Computed values

When Ba2In2O5 (Ima2) is measured, a = 16.754, b = 6.105, c = 5.973 Å (diffraction, on the paper's own axes). When orthorhombic barium indate (-0.75% uniaxial strain along [100]) is calculated with GGA-PBEsol, the lattice parameter a is 16.49 Å, the unit cell dimension b is 6.155 Å, the c is 5.973 Å, the density is 6.403 g/cm3, the ⟨d_NN⟩ is 2.210 Å and the minimum first-shell coordination distance d_min of O is 2.038 Å. Experiment gives GdNiSn (Pnma) a = 7.237, b = 4.48, c = 7.683 Å (diffraction, on the paper's own axes). When GdNiSn (space group Pnma) is calculated with PBE+U, the lattice parameter a is 7.259 Å, the unit cell dimension b is 4.505 Å and the c is 7.701 Å.